Ga2AlN2P [Imm2] (+1.5% biaxial strain in the (100) plane, other dimensions held) was studied in MACE-MPA-0 (machine-learned potential), where its energy relative to the unstrained cell equals 4.990 meV/atom and its mean in-plane stress, positive in tension equals 3.686 GPa.

delta′-NbN [P6<sub>3</sub>/mmc] (-1.6% [0001] uniaxial strain) was studied in DFT-HSE06, where its volume equals 10.3 Å³ per atom. Experimentally, unstrained NbN (P63/mmc) has a volume of 10.55 Å³/atom (diffraction).

Nb<sub>4</sub>Ni [Fmmm] (at 4 gigapascals) was studied in DFT-r2SCAN, where its lattice constant a equals 3.395 Å, its lattice constant b equals 4.282 Å, its lattice constant c equals 22.18 Å, its density equals 8.866 g/cm³, its mean distance to the nearest neighbour equals 2.634 Å and its shortest distance from Ni to its first shell of neighbours equals 2.569 Å.

Within rVV10, ZrTi<sub>2</sub>S<sub>5</sub>Se [Cm] (in the ZrSn<sub>2</sub>S<sub>5</sub>Se lattice) (remark: without LO-TO splitting) is found to have a highest zone-center phonon of 321 cm⁻¹.

Within MACE-MPA-0 (machine-learned potential), Ta<sub>4</sub>NbMoC<sub>3</sub> [P3m1] is found to have a volume of 13.6 Å³ per atom.

LaIr<sub>2</sub>In<sub>2</sub> [I4/mmm] was studied in WC, where its density of states within about 0.2 eV of the Fermi level equals 0.539 states/eV per atom.

ordered Hg<sub>0.8</sub>Cd<sub>0.2</sub>S [I-4m2] was studied in DFT-PBEsol (remark: without LO-TO splitting), where its highest zone-center phonon equals 273 cm⁻¹.

Within DFT-PBEsol, MgHg<sub>2</sub>Te<sub>3</sub> [P3m1] is found to have a bulk modulus of 40 GPa.

Y<sub>2</sub>IrPdC [P4/mmm] was studied in r²SCAN+SOC, where its calculated band gap equals 0.00 eV.

RbZnP [P4/nmm] (in the KZnP lattice) was studied in r²SCAN0, where its calculated smallest direct gap equals 1.792 eV.

MgCdSi<sub>2</sub>S<sub>6</sub> [R3] was studied in DFT-HSE06 (remark: doubtful: it includes the strain energy of another functional's geometry), where its energy of mixing from MgSiS3 and CdSiS3 in the R-3 structure equals 4.076 meV/atom.

Within DFT-PBEsol, KB3S5 [P1] (+2.4% uniaxial strain along [010], other dimensions held) is found to have a lowest optical phonon at the zone centre (negative if imaginary) of 63.01 cm⁻¹.